DFT results

| compound | space group | system | experimental value | method | remark | result |
|---|---|---|---|---|---|---|
| stannite Cu2CdGeSe4 | - | uniaxial strain ∥ [100]: +1.6% | - | PBEsol | - | volume 22.7 Å³ per atom |
| In2GaP2As | I-4m2 | +3% biaxial strain in the (001) plane, other dimensions held | - | PET-MAD-S 1.6+D3(BJ) (machine-learned potential) | - | energy relative to the unstrained cell 18.97 meV/atom; mean in-plane stress, positive in tension 3.913 GPa |
| B19 WIr | Pmma | -0.75% biaxial strain in the (010) plane | - | LDA | - | density of states within about 0.2 eV of the Fermi level 0.609 states/eV per atom; mean Fermi velocity 5.897 10⁵ m/s |
| orthorhombic Se | No. 63 | - | Se (metallic, P3121): density = 4.79 g/cm³ (298 K) | r2SCAN+D3(BJ) | - | density 4.488 g/cm³; mean distance to the nearest neighbour 2.160 Å; lattice constant a 10.03 Å; lattice constant b 5.562 Å; lattice constant c 4.189 Å; mean distance from the Se site to its first shell of neighbours 2.160 Å |
| FeSi2 | P4/mmm | -0.8% biaxial strain in the (001) plane | unstrained FeSi2 (P4/mmm): volume = 12.47 Å³/atom (diffraction) | HISS | - | volume 11.6 Å³ per atom |
| tetragonal CsMg4PAs2 | No. 123 | (100) plane strained biaxially by +2% | - | r2SCAN | - | volume 27.3 Å³ per atom |
| orthorhombic TeSe3O8 | No. 40 | - | - | r2SCAN+D3(BJ) | - | density 4.535 g/cm³; mean distance to the nearest neighbour 1.718 Å; lattice constant a 5.136 Å; lattice constant b 11.88 Å; lattice constant c 11.82 Å; mean distance from Se to its 3 nearest neighbours 1.744 Å |
| rhombohedral Li7TaO6 | No. 146 | under uniaxial strain of +2.4% in the [0001] direction, other dimensions fixed | - | PBEsol | - | lowest optical phonon at the zone centre (negative if imaginary) 178.5 cm⁻¹; mean electronic relative permittivity 3.477; long-wavelength refractive index (mean over directions) 1.865; birefringence (extraordinary less ordinary index) 0.061 |
| monoclinic MgSnZn2Te4 | No. 12 | keeping the CdSnZn2Te4 lattice | - | PBEsol | - | lowest optical phonon at the zone centre (negative if imaginary) 52.92 cm⁻¹ |
| rhombohedral MgCdHg3S5 | No. 160 | (10-10) plane strained biaxially by -1.5% | - | PBEsol | - | energy relative to the unstrained cell 2.637 meV/atom; mean in-plane stress, positive in tension -1.130 GPa |
| orthorhombic Cs2Sn2Br5Cl | No. 26 | - | - | PBEsol | - | hole mass (harmonic mean over directions) 1.129 m_e; highest zone-centre vibration of the computed cell 175.6 cm⁻¹ |
| hexagonal TiTaInC | No. 186 | - | - | WC | - | calculated band gap 0.00 eV |
| Mg6ZnSe3Te4 | R3m | - | - | mBJ | - | calculated smallest direct gap 2.810 eV |
| Mg4TeO7 | R3 | - | - | rMS-RPBEl | - | volume 12.8 Å³ per atom |
| CsCl-type RuSi | No. 221 | - | - | PBEsol+DMFT | - | largest lasting moment of a d shell in the paramagnet 0.048 μB; largest instantaneous moment of a d shell 1.398 μB; mass enhancement of the quasiparticles 1.051 |
| rhombohedral RbLaAu2Br6 | No. 146 | keeping the RbLaIn2Br6 lattice | - | r2SCAN | - | mean electronic relative permittivity 3.181; long-wavelength refractive index (mean over directions) 1.784; birefringence (extraordinary less ordinary index) -0.124 |
| trigonal Ir2CuAl6 | No. 164 | - | - | r2SCAN+SOC | - | formation energy -0.58 eV per atom |
| NbTi2AlB | P4/mmm | - | - | HSE06 | - | density of states within about 0.2 eV of the Fermi level 0.433 states/eV per atom; shear modulus (Hill average) 104.5 GPa; Young's modulus (Hill average) 256.9 GPa; elastic constant C11 341.2 GPa; elastic constant C12 48.53 GPa; elastic constant C13 68.76 GPa |
| LaLu3O6 | R3 | on the lattice of LaY3O6 | - | DSH | - | calculated band gap 6.78 eV |
| monoclinic Ge3SSe2 | No. 12 | - | - | PBEsol | - | volume 20.7 Å³ per atom |
| tetragonal LiNaAg2I4 | No. 121 | - | - | r2SCAN | - | calculated band gap 2.90 eV |
| rhombohedral Mg3In2O6 | No. 160 | - | - | AK13 | doubtful | hole mass (harmonic mean over directions) 3.118 m_e |
| W | Pm-3n | +1.5% biaxial strain in the (001) plane, other dimensions held | - | GFN1-xTB (tight binding) | - | lowest optical phonon at the zone centre (negative if imaginary) 28.78 cm⁻¹ |
| tetragonal CaSiAs2 | No. 122 | - | - | LDA | - | volume 22.8 Å³ per atom |